First-principles data

Al3GaN4 (Pm-3m), neutral Al vacancy, 32-atom cell by PBEsol (remark: doubtful: the moment doesn't fit the electron count, so bands are partly filled on this k-mesh) => computed largest energy gap near the Fermi level 1.768 eV, computed energy of the lowest unoccupied state relative to the highest occupied state 0.000 eV [experimental value: Al0.75Ga0.25N (alloy, wurtzite, P63mc): band gap 5.25 eV (film, 300 K, deep-UV photoluminescence)]